{"formula": "silica", "sg": "C222₁", "case": "6 GPa", "xc": "PET-OMAD-S (machine-learned potential)", "V/N [Å³ per atom]": 12.4, "experimental value": "SiO2 (C2221) at ambient pressure: volume = 15.08 Å³/atom (diffraction)"}
{"formula": "In₄S₂Te₃Se", "sg": "P1", "case": "-1% (010) biaxial strain", "xc": "GLLB-SC", "theoretical lowest direct band-gap energy E_dir [eV]": 1.937}
{"formula": "zinc diphosphide", "sg": "I4₁22", "xc": "DFT-r2SCAN", "theoretical E_gap [eV]": 1.22, "experimental value": "ZnP2 (P41212): band gap = 2.21 eV (optical spectra)"}
{"formula": "MoSiC₂", "sg": "P6₃mc", "xc": "SevenNet-l3i5 (machine-learned potential)", "bulk modulus [GPa]": 272}
{"formula": "strontium lanthanum tin oxide SrLa₂SnO₆", "sg": "R3", "case": "at the lattice parameters of CaLa₂SnO₆", "xc": "DFT-PBEsol", "lowest ω_opt(Γ) (< 0 if imaginary) [cm^-1]": 109.3, "average electronic part of the relative permittivity": 4.457, "mean long-wavelength refractive index": 2.111, "double refraction (ne − no)": -0.075}
{"formula": "Ti3Ir2In3", "sg": "P-62m", "xc": "DFT-PBEsol", "remark": "doubtful", "ρ(300 K) [μΩ-cm]": 64.1}
{"formula": "W₂TiSiC₄", "sg": "P3m1", "xc": "DFT-HSE06", "mean density of states in a window of roughly ±0.2 eV centred on EF [states/eV per atom]": 0.359}
{"formula": "PdAgC₄N₄", "sg": "Cmcm", "xc": "rVV10", "remark": "without LO-TO splitting", "maximum zone-center phonon frequency (no LO-TO splitting) [cm^-1]": 2189}
{"formula": "Ru2CoAl4", "sg": "R-3m", "xc": "DFT-PBEsol", "lowest ω_opt(Γ) (< 0 if imaginary) [cm^-1]": 105.2}
{"formula": "Ba2Cu2Cd2S5", "sg": "C2/m", "case": "+2% uniaxial strain along [001]", "xc": "r²SCAN+rVV10", "energy relative to the unstrained structure [meV per atom]": 1.762, "applied uniaxial stress (σ > 0 for tension) [GPa]": 1.187}
{"formula": "lead mercury zinc sulfide PbHg₂ZnS₄", "sg": "Pmm2", "xc": "DFT-PBEsol", "V/N [Å³ per atom]": 25.4}
{"formula": "Ni₂CuAl intermetallic", "sg": "I4̄m2", "xc": "DFT-HSE06", "mean density of states in a window of roughly ±0.2 eV centred on EF [states/eV per atom]": 0.311, "avg. Fermi velocity vF [10⁵ m/s]": 7.965}
{"formula": "Cu₄Hg₂SiGeS₈", "sg": "Pm", "xc": "DFT-r2SCAN", "lowest ω_opt(Γ) (< 0 if imaginary) [cm^-1]": 32.72}
{"formula": "Tl₂HSBr", "sg": "P2₁/m", "case": "uniaxial strain ε = +1% along [100]", "xc": "DFT-PBEsol", "V/N [Å³ per atom]": 25.4}
{"formula": "Mg₂Zr₂Al intermetallic", "sg": "I4/mmm", "xc": "DFT-r2SCAN", "cell length a [Å]": 3.039, "length of lattice vector c [Å]": 22.90, "density [g/cm³]": 4.054, "average nearest-neighbour interatomic distance [Å]": 2.981}
{"formula": "NaSr2AsO", "sg": "P4/mmm", "xc": "DFT-HSE06", "ΔEf [eV/atom]": -1.67}
{"formula": "2H-gold", "xc": "r²SCAN+rVV10", "remark": "doubtful", "avg. Fermi velocity vF [10⁵ m/s]": 13.93}
{"formula": "ordered WS₁.₇₅Se₀.₂₅", "sg": "Cm", "xc": "optPBE-vdW", "theoretical E_gap [eV]": 1.10}
{"formula": "BaCaZnIn", "sg": "F-43m", "xc": "DFT-PBEsol", "single-crystal elastic constant C44 [GPa]": 23.16, "Drude ħω_p (rms average over x, y and z) [eV]": 4.320, "ρ × λ (directional average) [10⁻¹⁶ Ω m²]": 13.67, "Voigt-Reuss-Hill Poisson ratio ν_VRH": 0.272, "longitudinal wave speed cL in a polycrystal [km s⁻¹]": 3.278, "isotropic aggregate VS [km s⁻¹]": 1.833}
{"formula": "sodium rubidium bismuth sulfide NaRbBi₂S₄", "sg": "C2", "xc": "DFT-PBEsol", "lowest ω_opt(Γ) (< 0 if imaginary) [cm^-1]": 44.17}
{"formula": "TiSnSeTe₃", "sg": "P3m1", "xc": "rVV10", "remark": "without LO-TO splitting", "maximum zone-center phonon frequency (no LO-TO splitting) [cm^-1]": 231}
{"formula": "Hg₇Se₆Te", "sg": "R3m", "case": "1.5 GPa", "xc": "DFT-r2SCAN", "cell length a [Å]": 4.370, "length of lattice vector c [Å]": 74.95, "density [g/cm³]": 8.061, "average nearest-neighbour interatomic distance [Å]": 2.660, "shortest center-to-vertex distance in the Hg coordination polyhedron [Å]": 2.625, "largest Hg–ligand distance in the first coordination shell [Å]": 2.810}
{"formula": "LiLa2CuO2Se2", "sg": "P-4m2", "xc": "rMS-RPBEl", "V/N [Å³ per atom]": 18.7}
{"formula": "SrCd3O4", "sg": "Pm-3m", "xc": "DFT-HSE06", "V/N [Å³ per atom]": 14.0}